Computed values

Task: estimate the HSEsol result for NaRhSe₂ (space group P3̄m1).
Answer: calculated E_g^dir 1.765 eV

Q: What does r2SCAN give for Cu2ScAlSe4 (space group I-42m) (+1.5% biaxial strain in the (001) plane, other dimensions held)?
A: The ε_s is 10.1.

Q: What does HSE06 give for AlSc₂Zr (space group P4/mmm)?
A: The electronic density of states near the Fermi level (within about 0.2 eV) is 0.646 states/eV per atom and the mean Fermi velocity ⟨v_F⟩ is 3.813 10⁵ m/s.

Q: What does AM05 give for MgCuCd2Se4 (space group I-42m)?
A: The electronic density of states near the Fermi level (within about 0.4 eV) is 0.603 states/eV per atom.

Q: What does PBEsol give for GeRuTa (space group P6̄m2)?
A: The Debye temperature derived from elastic moduli is 363.8 K.

Task: estimate the LDA result for As₃Cs₂Mg₄Na₂Sb (space group I4mm) (-3.6% biaxial strain parallel to (001), zero out-of-plane strain).
Answer: calculated E_g^dir 0.790 eV

Q: What does r2SCAN give for Ga₂Se₂Te (space group I4₁md) (-1.5% biaxial strain parallel to (110))?
A: The volume is 28.6 Å³/atom.
When unstrained Ga2Se2Te (I41md) is measured, the volume is 28.26 Å³/atom (diffraction).

Q: What does N12 give for hafnium lead carbide MAX phase?
A: The electronic density of states near the Fermi level (within about 0.2 eV) is 0.382 states/eV per atom.

Task: estimate the mTASK result for CuLuS₃Sn (space group P2₁/m).
Answer: calculated band gap 1.71 eV

Q: What does r2SCAN give for O₈Pb₂SiSn (space group Immm)?
A: The mass density is 7.986 g cm⁻³, the average nearest-neighbor distance ⟨d_NN⟩ is 1.918 Å, the unit cell dimension a is 6.304 Å, the lattice parameter b is 6.734 Å, the unit-cell edge length c is 6.752 Å and the avg. NN distance at the Pb site (6 neighbors) is 2.155 Å.

Q: What does TASK give for W2SeS2Te (space group Cm)?
A: The calculated band gap is 0.54 eV.

Task: estimate the r2SCAN result for beta-MoNi₄.
Answer: lowest zone-centre optic mode frequency (negative when imaginary) 203.9 1/cm

Task: estimate the HSE06+D3 result for BrTeY (space group Pmmn) (+2% biaxial strain parallel to (001)).
Answer: volume 36.4 Å³/atom

Q: What does r²SCAN+D3(BJ)-ATM give for Rb2CdF4 (space group I4/mmm) (-0.8% biaxial strain in the (001) plane) (remark: without LO-TO splitting)?
A: The top zone-centre optical mode is 462 1/cm.

Q: What does LC-ωPBE+SOC give for As₂In₇P₂Sb₃ (space group I4̄m2)?
A: The calculated E_g^dir is 4.290 eV.

Q: What does PBEsol give for KIBr2 (space group P63/mmc)?
A: The C44 is -0.11 GPa.

Task: estimate the MACE-MPA-0 (machine-learned potential) result for Sr2LaFeO6 (space group Fm-3m) (remark: not the ground state).
Answer: speed of sound (longitudinal, polycrystalline) 5.557 km s⁻¹, aggregate shear-wave velocity V_S 2.693 km s⁻¹ and Debye temperature derived from elastic moduli 369.2 K

Task: estimate the rSCAN result for CHfSeZr (space group P6̄m2).
Answer: volume 16.1 Å³/atom

Q: What does LDA give for Mg3Ta2NbPt6 (space group Cmmm)?
A: The formation energy from the elements is -0.79 eV/atom.

Q: What does HSE06 give for Au₂Na₄PSb (space group Amm2)?
A: The calculated band gap is 0.75 eV.

Task: estimate the PBEsol result for Ag₃AuY₂ (space group P4mm).
Answer: volume 20.4 Å³/atom

Task: estimate the AM05 result for BaCaZn2Al2 (space group P-3m1).
Answer: electronic density of states near the Fermi level (within about 0.2 eV) 0.476 states/eV per atom

Q: What does SOGGA give for AlBGaInP₄ (space group I4̄) (remark: doubtful: it includes the strain energy of another functional's geometry)?
A: The formation energy from the elements is -0.23 eV/atom.

Task: estimate the PET-OMAD-S (machine-learned potential) result for Hf₂Mo₂V (space group R3̄m).
Answer: lowest zone-centre optic mode frequency (negative when imaginary) 121.6 1/cm